Calculated properties

According to HISS, V3Ru2Fe2 (C2/m) (spins parallel) has a theoretical band gap of 0.0 eV.
At the DFT-PBEsol level, TaCo₃ (I4/mmm) (in the unit cell of TaIr₃) shows a transverse speed of sound in a polycrystal of 2.174 km/s and an elastic Debye temperature of 291.9 K.
According to rev-vdW-DF2, SiBiSe3 (R-3) has a formation energy of -0.4 eV per atom.
At the DFT-HSE06 level, Nb₃Ru₆AlAg₂ (Immm) (remark: doubtful: the average over energy may be far from the value at the Fermi level itself, and can even change the other way) shows a density of states within about 0.4 eV of the Fermi level of 0.669 states/eV per atom.
At the LAK level, niobium pentafluoride (P4/n) (under an applied pressure of 6 GPa) shows an electron effective mass of 2.50 electron masses.
At the DFT-PBEsol level, Cu3Se2 (Cmcm) shows a volume of 15 Å³ per atom. In experiments on Cu3Se2 (P-421m), the volume is 17.54 Å³/atom (diffraction).
According to DFT-r2SCAN, Pd₃SnSSe₄ (P3m1) has a density of states within about 0.2 eV of the Fermi level of 0.387 states/eV per atom.
At the DFT-HSE06 level, LaCuGe (P6̄m2) (remark: without LO-TO splitting) shows a highest zone-center phonon of 210 cm⁻¹.
At the HSE06+D3(BJ) level, Ga₇AlTe₃Se₅ (P3m1) (remark: doubtful: it includes the strain energy of another functional's geometry) shows a formation energy of -0.5 eV per atom.
According to DFT-r2SCAN, Rb₂CuCl₃ (I4/mmm) has a volume of 30 Å³ per atom.
According to DFT (LDA), Ni₃Au₃Ga₂ (Pmmm) has a density of states within about 0.2 eV of the Fermi level of 0.468 states/eV per atom.
According to SCAN, As2S2Se (R-3m) has an electron effective mass of 0.19 electron masses.
At the SCAN+rVV10 level, CaMgCo2Si2 (P-3m1) (at 6 GPa) shows a magnetic moment of 0.2 μB per atom.
At the HSEsol level, SrCu₂O₂ (I4₁/amd) shows a theoretical smallest direct gap of 3.118 eV. Measurements on it find a band gap of 3.3 eV.
At the DFT-HSE06 level, manganese aluminum (Pm3̄m) (FM configuration) shows a largest spin moment on one atom of 3.427 μB. Measurements on MnAl (τ, P4/mmm) find an ordered moment of 1.94 μB (for Mn).
At the DFT-HSE06 level, AgInSTe (R3m) shows a theoretical band gap of 0.0 eV.
According to DFT-HSE06, Sc₂Ni₃ (Cmce) has a formation energy of -0.4 eV per atom.
According to optB88-vdW, Au₃In₄Sn (P4mm) (in the unit cell of Cu₃In₄Sn) has a theoretical band gap of 0.0 eV.
At the DFT-PBEsol level, Mg₈Cu₅AuGe₂ (C2/m) (under an applied pressure of 2 GPa) shows a density of states within about 0.4 eV of the Fermi level of 0.280 states/eV per atom.
According to DFT-HSE06, ZrNi3Ge2Si2 (Pm) has a formation energy of -0.4 eV per atom.
According to PBEsol+DMFT, FePt₅ (C2/m) (biaxially strained by +1% in the (100) plane) has a largest lasting moment of a d shell in the paramagnet of 2.848 μB and a largest instantaneous moment of a d shell of 2.995 μB.
According to DFT-r2SCAN, SrHOF (P6₃mc) (applied [11̄00]–[112̄0] shear of +1.5%) (remark: doubtful) has a hole mass (harmonic mean over directions) of 7.122 m_e.
According to DFT (LDA), In₂CaGe (Fm3̄m) has a density of states within about 0.2 eV of the Fermi level of 0.334 states/eV per atom and a mean Fermi velocity of 9.190 10⁵ m/s.
At the DFT-PBEsol level, Fe4Al3Ge (P4/mmm) shows an elastic constant C13 of 141.7 GPa, an elastic constant C33 of 306.6 GPa, an elastic constant C44 of 141.7 GPa, a largest spin moment on one atom of 0.700 μB, a Poisson's ratio (Hill average) of 0.258 and a longitudinal speed of sound in a polycrystal of 7.175 km/s.
At the rVV10 level, CH₇N₇O₄ (Pc) (-3% equibiaxial strain in (001), other strain components zero) shows a theoretical smallest direct gap of 1.847 eV.
At the DFT-PBEsol level, LaTeO (Cmce) shows a reflectance at 589 nm of 38.16 %, a refractive index at 193 nm of 1.905 and an extinction coefficient at 193 nm of 1.752.
According to PET-MAD-S 1.6 (machine-learned potential), rutile tin dioxide (uniaxial [110] strain of -0.8%) has a volume of 12 Å³ per atom. As measured, unstrained SnO2 (P42/mnm) has a volume of 11.91 Å³/atom (diffraction).
At the rVV10 level, krypton (P6₃/mmc) (uniaxial ε_[11̄00] = +2%, ε_⊥ = 0) shows an electron effective mass of 0.43 electron masses. Measurements on unstrained Kr (solid, Fm-3m) find an electron mass of 0.5 m_e (from Wannier series of methyl iodide impurity, impurity absorption spectra).
According to DFT-r2SCAN, Ag₇Zr₆F₃₁ (R3̄) (uniaxial [112̄0] strain of -1%) has a theoretical smallest direct gap of 3.275 eV.
At the r2SCAN+D3(BJ) level, potassium tetratitanate (C2/m) (under an applied pressure of 4 GPa) shows a hole mass (harmonic mean over directions) of 5.139 m_e.
According to HISS+SOC, TaV₂Ni₆Hg₃ (Cmmm) (in the unit cell of TaV₂Ni₆Zn₃) has a theoretical band gap of 0.0 eV.
At the DFT-r2SCAN level, InAl₄AsPSb₃ (Cm) shows a formation energy of -0.4 eV per atom.